HSE06 gives LuOAt (space group Pmmn, No. 59) a theoretical least direct gap of 3.52 eV.
r2SCAN predicts that Ag₃In(CN)₆ (space group P3̄1m, No. 162) has a theoretical least direct gap of 2.64 eV.
r2SCAN+rVV10 gives ZnAl₂GeN₄ (space group I4̄2m, No. 121) a theoretical least direct gap of 3.37 eV.
HSE06 gives cubic NaTaO3 (space group Pm-3m) a theoretical least direct gap of 4.55 eV. Experiment gives NaTaO3 (Pnma) a band gap of 3.91 eV.
HSE06 predicts that Rb₂Cr₂O₇ (rubidium bichromate) (space group C2/c, No. 15) has a theoretical least direct gap of 4.32 eV.
HSE06 gives CsSiI₃ (space group R3m, No. 160) a theoretical least direct gap of 0.67 eV.
r2SCAN+rVV10 predicts that CAs₂O₅ (space group P2₁2₁2₁, No. 19) has a theoretical least direct gap of 4.87 eV.
HSE06 predicts that monoclinic indium(II) selenide has a theoretical least direct gap of 1.87 eV. When InSe (hexagonal layered) is measured, the smallest direct gap is 1.4 eV.
HSE06 gives Ga₂HfSe₄ (space group P3̄m1, No. 164) a theoretical least direct gap of 1.88 eV.
HSE06 predicts that BiIO4 (space group C2221) has a theoretical least direct gap of 3.92 eV and a theoretical band gap with spin-orbit coupling of 3.37 eV. As measured, BiIO4 (orthorhombic, Pca21) has an optical gap of 3.13 eV (powder, 298 K, indirect, UV-vis diffuse reflectance).
HSE06 predicts that PoS2 (space group P-3m1) has a theoretical least direct gap of 1.30 eV.
HSE06 gives Sr₂BiTaO₆ (space group P2₁/c, No. 14) a theoretical least direct gap of 3.61 eV.
HSE06 predicts that MnSbTe₂Br (space group P3m1, No. 156) has a theoretical least direct gap of 1.40 eV.
HSE06 gives NbS2ICl (space group Cm) a theoretical least direct gap of 2.38 eV.
HSE06 gives BaB₂S₄ (space group P4/nbm, No. 125) a theoretical least direct gap of 3.40 eV.
r2SCAN+rVV10 predicts that Sb₂SiO₅ (space group C2/c, No. 15) has a theoretical least direct gap of 3.83 eV.
HSE06 predicts that K₄ZnO₂S (space group Cmmm, No. 65) has a theoretical least direct gap of 3.08 eV.
HSE06 gives PbZnTe₂ (space group P3m1, No. 156) a theoretical least direct gap of 1.60 eV.
HSE06 predicts that LiInP₂Se₆ (space group P3̄1c, No. 163) has a theoretical least direct gap of 2.20 eV.
r2SCAN+rVV10 gives β-plumbous oxide (space group Pbcm, No. 57) a theoretical least direct gap of 2.71 eV. Measurements on PbO (P4/nmm) find a smallest direct gap of 2.84 eV (300 K, optical absorption).
HSE06 gives NaCuSe (space group P4/nmm, No. 129) a theoretical least direct gap of 1.19 eV and a density of 4.80 g/cm³.
HSE06 predicts that SrPb2S3 (space group P-3m1) has a theoretical least direct gap of 1.76 eV and a theoretical band gap with spin-orbit coupling of 1.31 eV.
HSE06 predicts that Rb₂WS₄ (rubidium tetrathiotungstate) (space group Pnma, No. 62) has a theoretical least direct gap of 2.82 eV and a theoretical band gap with spin-orbit coupling of 2.82 eV.
HSE06 gives K2NaBAs2 (space group Immm) a theoretical least direct gap of 1.86 eV.